Ti4GeC2Bi (P-6m2), (11-20) slab, 6.3 Å thick film | r2SCAN+SOC | electron work function: 3.57 eV
La6Rh2CoPt (R3), neutral Rh vacancy (next to 1 Co and 6 La), 30-atom cell | r2SCAN meta-GGA | average DOS within approximately ±0.4 eV of the Fermi level: 0.779 states/eV per atom
ordered MgSb1.5As0.5 (Cm) | DFT (PBEsol) | mean atomic volume: 26.3 A^3/atom
Zn3CdGa2N2O4 (P1) | HSE06 hybrid DFT | formation energy from the elements: -1.13 eV atom⁻¹
tetragonal germanium oxide | DFT (PBEsol) | calculated direct gap Eg,dir: 1.574 eV; vs observed: band gap = 4.68 eV (rutile)
Ti3AlC (R-3m) | HSE06 hybrid DFT | average DOS within approximately ±0.4 eV of the Fermi level: 0.456 states/eV per atom
Ta4V2C3 (P3m1), neutral Ta vacancy (site 2 of 4), 36-atom cell, from the pure elements | SevenNet-0 (machine-learned potential) | formation enthalpy: 3.77 eV
Mg4Zr4ZnCd (Cmmm) | HSE06 hybrid DFT | formation energy from the elements: -0.04 eV atom⁻¹
K4Pt2TeSe3 (Cm) | HSE06 hybrid DFT | calculated electronic band gap: 1.86 eV
TaW3Se6Te2 (P-6m2) | TM | average DOS within approximately ±0.4 eV of the Fermi level: 0.220 states/eV per atom
TiHg, (101) film, about 14 Å thick | HSE06 hybrid DFT | calculated electronic band gap: 0.00 eV
InAlAsSb (Pmn21), (100) slab, 19.5 Å thick film | DFT-LDA | E_vac − E_CBM: 4.32 eV
Mg3CdZn2S6 (R3m), neutral Mg vacancy (site 2 of 3), 48-atom cell | DFT (PBEsol) (remark: doubtful: the moment doesn't fit the electron count, so bands are partly filled on this k-mesh) | net spin magnetic moment per cell: 1.556 Bohr magnetons | max. atomic spin moment ms: 0.284 Bohr magnetons
MnGaSn (I4/mmm), (001) slab, 12.2 Å thick film | HSE06 hybrid DFT (remark: doubtful) | electron work function: 4.73 eV
Cu3Sn (P63/mmc), tantalum substituting for copper, 1 in every 18 substituted | r2SCAN meta-GGA | average DOS within approximately ±0.4 eV of the Fermi level: 0.316 states/eV per atom
SrMgAu (Pnma) | PET-OMat-S (machine-learned potential) (remark: without LO-TO splitting) | highest Γ-point phonon frequency: 202 1/cm
cubic strontium titanium oxide (Pm-3m) | B3LYP | calculated largest energy gap near the Fermi level: 3.626 eV | calculated energy gap between occupied and unoccupied states: 3.626 eV; vs observed: band gap = 3.2 eV (powder, photoelectrochemical photocurrent spectrum)
LaRhSi2 (P21/m), neutral antisite rhodium on the silicon sublattice (3-fold site), cell size N_atoms = 32 | HSEsol | average DOS within approximately ±0.4 eV of the Fermi level: 0.358 states/eV per atom
Fr2SnI4 (I4/mmm), (100) slab, 15.3 Å thick film | PET-MAD-S 1.6 (machine-learned potential) | surface energy σ: 0.13 J m⁻²
Cs2LiRhCl6 (P-3m1) | r2SCAN+D3(BJ) | calculated largest energy gap near the Fermi level: 2.092 eV | calculated energy gap between occupied and unoccupied states: 2.092 eV
VCo4Al5 (P4/mmm), (110) surface, 4.0 Å film | DFT (PBEsol) | electron work function: 4.67 eV
Zn3Al (P4/mmm), (110) slab, 11.8 Å thick film | DFT-LDA | average DOS within approximately ±0.2 eV of the Fermi level: 0.333 states/eV per atom
BaIr (P63/mmc), (10-10) slab, 11.3 Å thick film | HSE06 hybrid DFT | calculated electronic band gap: 0.00 eV
ordered K2.5Li0.5Sb (R-3m), (10-10) slab, 8.6 Å thick film | r2SCAN meta-GGA | electron work function: 2.46 eV